We ran DFT-r2SCAN on BaMn₃O₆ [C2/m] and found that its largest atomic moment is 3.23 μB, its magnetisation is 0.00 T and its lead of parallel spins over the best other order is -53 meV per magnetic atom.

When NiV11O18 [P1] is calculated with DFT-r2SCAN (remark: the magnetic order is undecided), the largest atomic moment is 1.51 μB, the magnetisation is 0.74 T, the size of the spin polarisation at Fermi level is 100 % and the lead of parallel spins over the best other order is -18 meV per magnetic atom.

We ran DFT-r2SCAN on CoLa₆Pb₂ [Amm2] and found that its largest atomic moment is 1.52 μB, its magnetisation is 0.00 T, its size of the spin polarisation at Fermi level is 0.00 % and its lead of parallel spins over the best other order is -13 meV per magnetic atom.

We ran r²SCAN+U on CaCrLaO₆Ti [Pc] and found that its largest atomic moment is 2.37 μB, its magnetisation is 0.00 T and its lead of parallel spins over the best other order is -11 meV per magnetic atom.

When full-Heusler Co₂GaV is calculated with DFT-r2SCAN, the largest atomic moment is 1.12 μB, the magnetisation is 0.50 T, the size of the spin polarisation at Fermi level is 100 % and the lead of parallel spins over the best other order is 94 meV per magnetic atom. In the lab, it shows a net moment of 0.5 μB/atom (at 2 K, by magnetometry, on a single crystal).

When Sc6C3Se2 [C2/m] is calculated with DFT-r2SCAN (remark: the magnetic order is undecided), the largest atomic moment is 0.04 μB, the magnetisation is 0.06 T and the size of the spin polarisation at Fermi level is 19 %.

We ran DFT-HSE06 on MnO₆Sr₂Zr [Fm3̄m] and found that its largest atomic moment is 2.57 μB, its magnetisation is 0.00 T and its lead of parallel spins over the best other order is -14 meV per magnetic atom.

When Y24Cu7TiO48 [P1] is calculated with r²SCAN+U (remark: the magnetic order is undecided), the largest atomic moment is 0.65 μB, the magnetisation is 0.01 T and the lead of parallel spins over the best other order is 0.0 meV per magnetic atom.

When tetragonal BiFeO₃ is calculated with r²SCAN+U, the largest atomic moment is 3.73 μB, the magnetisation is 0.00 T and the lead of parallel spins over the best other order is -139 meV per magnetic atom. In the lab, BiFeO3 (perovskite, R3c) shows an ordered moment of 3.7 μB (for Fe, neutron diffraction). In the lab, BiFeO3 (rhombohedral, R3c) shows a saturation magnetisation of 0.00616 T (film, weak ferromagnetism, from M-H loop).

We ran r²SCAN+U+rVV10 on Cu2FeO4 [Imma] and found that its largest atomic moment is 3.98 μB, its magnetisation is 0.00 T and its lead of parallel spins over the best other order is -36 meV per magnetic atom.

When Rb7Na4PbCe4F24 [P2] is calculated with r²SCAN+U (remark: the magnetic order is undecided), the largest atomic moment is 0.93 μB, the magnetisation is 0.05 T and the lead of parallel spins over the best other order is 0.0 meV per magnetic atom.

When Co₂Li₄O₁₀Si₃ [C2/c] is calculated with r²SCAN+U, the largest atomic moment is 2.57 μB, the magnetisation is 0.00 T and the lead of parallel spins over the best other order is -1 meV per magnetic atom.

When Sr24GaIr7O48 [P-1] is calculated with DFT-r2SCAN (remark: the magnetic order is undecided), the largest atomic moment is 1.12 μB, the magnetisation is 0.08 T, the size of the spin polarisation at Fermi level is 51 % and the lead of parallel spins over the best other order is -7 meV per magnetic atom.

When Co₄FeNi₄ [I4/mmm] is calculated with DFT-r2SCAN, the largest atomic moment is 2.96 μB, the magnetisation is 1.57 T, the size of the spin polarisation at Fermi level is 60 % and the lead of parallel spins over the best other order is 15 meV per magnetic atom.

We ran DFT-r2SCAN on TiF [Fm-3m] and found that its largest atomic moment is 1.61 μB, its magnetisation is 0.00 T, its size of the spin polarisation at Fermi level is 0.00 % and its lead of parallel spins over the best other order is -221.5 meV per magnetic atom.

When Co₃FeS₈ [R3̄] is calculated with DFT-r2SCAN, the largest atomic moment is 1.06 μB, the magnetisation is 0.21 T, the size of the spin polarisation at Fermi level is 100 % and the lead of parallel spins over the best other order is 49 meV per magnetic atom.

We ran DFT-r2SCAN on CuCd24Zn7O32 [Cm] (remark: the magnetic order is undecided) and found that its largest atomic moment is 0.67 μB, its magnetisation is 0.01 T and its lead of parallel spins over the best other order is 0.0 meV per magnetic atom.

We ran r²SCAN+U+rVV10 on MoO₅Ta [C2/c] and found that its largest atomic moment is 0.52 μB, its magnetisation is 0.00 T and its lead of parallel spins over the best other order is -1 meV per magnetic atom.

We ran BEEF-vdW on Gd3Ga5O12 [Ia-3d] and found that its largest atomic moment is 6.85 μB, its magnetisation is 0.00 T and its lead of parallel spins over the best other order is -1 meV per magnetic atom.

We ran DFT-r2SCAN on FeScSi [Pnma] and found that its largest atomic moment is 2.43 μB, its magnetisation is 0.00 T, its size of the spin polarisation at Fermi level is 0.00 % and its lead of parallel spins over the best other order is -38 meV per magnetic atom.

We ran DFT-r2SCAN on Lu12RuTa3O28 [C2] and found that its largest atomic moment is 1.55 μB, its magnetisation is 0.00 T and its lead of parallel spins over the best other order is -3 meV per magnetic atom.

When BiIr₂O₆ [P3̄1m] is calculated with DFT-r2SCAN, the largest atomic moment is 0.55 μB, the magnetisation is 0.00 T and the lead of parallel spins over the best other order is -24 meV per magnetic atom.

We ran DFT-r2SCAN on Al₃CuMn₂ [Cmmm] (remark: the magnetic order is undecided) and found that its largest atomic moment is 3.08 μB, its magnetisation is 0.00 T, its size of the spin polarisation at Fermi level is 0.00 % and its lead of parallel spins over the best other order is -2 meV per magnetic atom.

When N₅Pr₄U [I4/m] is calculated with r²SCAN+rVV10 (remark: 4f moments left out), the largest atomic moment is 0.88 μB, the magnetisation is 0.00 T, the size of the spin polarisation at Fermi level is 0.00 % and the lead of parallel spins over the best other order is -7 meV per magnetic atom.